Simulation summary

As measured, unstrained BaSi2 (Pnma) has a band gap of 1.24 eV (diffuse reflectance). Calculations on EuGe2-type BaSi2 (-1.5% biaxial strain in the (11-20) plane) with HSE06 yield a calculated band gap of 0.00 eV.